Simulation summary

r2SCAN+D3(BJ) gives AsGeSe (space group Pnna) a calculated minimum vertical band gap of 1.945 eV. HSE06 predicts that O$_{12}$Sc$_6$W (space group R$\bar{3}$) (biaxially strained by -1.2% in the (0001) plane) has a calculated minimum vertical band gap of 4.903 eV, a strain energy per atom of 3.698 meV per atom and a mean in-plane stress σ$_∥$ (positive = tensile) of -4.124 GPa. DD-PBE0 gives ordered AlSb$_{0.5}$P$_{0.5}$ (space group I$\bar{4}$2d) (at 1 GPa) a calculated minimum vertical band gap of 1.222 eV and a median photon energy hν for optical transitions of 4.742 eV. HSE06 predicts that ordered InP$_{0.25}$As$_{0.75}$ (space group Amm2) has a calculated minimum vertical band gap of 0.350 eV. r2SCAN predicts that ordered Cs$_{0.5}$K$_{0.5}$HBr$_2$ (space group I422) has a calculated minimum vertical band gap of 5.112 eV. r2SCAN predicts that dialuminum triselenide (space group I4$_1$md) has a calculated minimum vertical band gap of 3.098 eV. In experiments on Al2Se3 (wurtzite, P63mc), the band gap is 3.1 eV (298 K). HSE06 predicts that ordered MgS$_{0.25}$Se$_{0.75}$ (space group Amm2) (+3.6% equibiaxial strain in (001), other strain components zero) has a calculated minimum vertical band gap of 3.304 eV, a reciprocal of the direction-averaged inverse hole effective mass of 0.660 mₑ, a strain energy per atom of 21.00 meV per atom and a mean in-plane stress σ$_∥$ (positive = tensile) of 3.469 GPa. HSE06 predicts that K5AgAs2 (space group R-3m) (on the lattice of Rb5AgAs2) has a calculated minimum vertical band gap of 0.924 eV. PBEsol gives As$_2$CsHMoO$_9$ (space group P2$_1$/c) (remark: doubtful: two programs disagree under PBEsol) a calculated minimum vertical band gap of 3.213 eV. RS-DDH gives CsNa$_2$OSe$_3$Ta (space group Cm) (at 1 GPa) a calculated minimum vertical band gap of 4.217 eV. PBE0 gives BiK$_4$Na$_2$Sb (space group P$\bar{6}$m2) (under uniaxial strain of -3.6% in the [1$\bar{1}$00] direction, other dimensions fixed) a calculated minimum vertical band gap of 1.224 eV. LDA predicts that delafossite AgInO2 (space group R-3m) (-1% biaxial strain in the (11-20) plane) has a calculated minimum vertical band gap of 1.017 eV. When unstrained AgInO2 (3-layer polytype, R-3m) is measured, the smallest direct gap is 3.0 eV (powder, diffuse reflectance). optB88-vdW predicts that polar orthorhombic hafnium dioxide (space group Pca2$_1$) (-2.25% axial strain in the [001] direction) has a calculated minimum vertical band gap of 4.657 eV. As measured, unstrained HfO2 (monoclinic, P21/c) has a smallest direct gap of 5.61 eV (powder, 300 K, diffuse reflectance). PBEsol+D3(BJ) gives rhombohedral Al4C3 (space group R-3m) (+1.2% shear strain between [1-100] and [11-20]) a calculated minimum vertical band gap of 1.900 eV. rVV10 gives C2H2N2S2 (space group Pbca) (at 1.5 GPa) a calculated minimum vertical band gap of 2.555 eV. rVV10 predicts that elemental fluorine (space group R$\bar{3}$m) (at 4 GPa) (remark: doubtful: two programs disagree under rVV10) has a calculated minimum vertical band gap of 1.680 eV. r2SCAN predicts that Cl$_4$InNa$_2$Tl (space group Imma) has a calculated minimum vertical band gap of 3.130 eV. M06-2X gives orthorhombic zinc germanium dinitride a calculated minimum vertical band gap of 6.757 eV. When it is measured, the band gap is 3.4 eV (vapor-liquid-solid grown, photoluminescence). SCAN0 gives AlBrI$_2$ (space group P$\bar{1}$) a calculated minimum vertical band gap of 5.293 eV. mBJ predicts that Sr2Y2O2S3 (space group C2/m) (on the lattice of Sr2Bi2O2S3) has a calculated minimum vertical band gap of 3.281 eV. GW (G0W0 from PBEsol) predicts that demicheleite-(Br) (bismuth thiobromide) (space group Pnma) has a calculated minimum vertical band gap of 2.754 eV. Measurements on BiSBr (Pnma) find a smallest direct gap of 1.97 eV (nanostructure, diffuse reflectance). HSE06 predicts that stannite copper cadmium germanium selenide (+2% equibiaxial strain in (001), other strain components zero) has a calculated minimum vertical band gap of 0.698 eV. When unstrained Cu2CdGeSe4 (α, stannite type, I-42m) is measured, the band gap is 1.29 eV. M06-SX predicts that cadmium(II) selenide (space group R$\bar{3}$m) (cell parameters taken from CdTe) has a calculated minimum vertical band gap of 1.645 eV and a reciprocal of the direction-averaged inverse hole effective mass of 1.076 mₑ. In experiments on unstrained CdSe (P63mc), the hole mass is 0.6 m_e. In experiments on unstrained CdSe (hexagonal, P63mc), the band gap is 1.75 eV. PBEsol gives BaGa$_2$Se$_2$Te$_2$ (space group Cccm) a calculated minimum vertical band gap of 1.047 eV.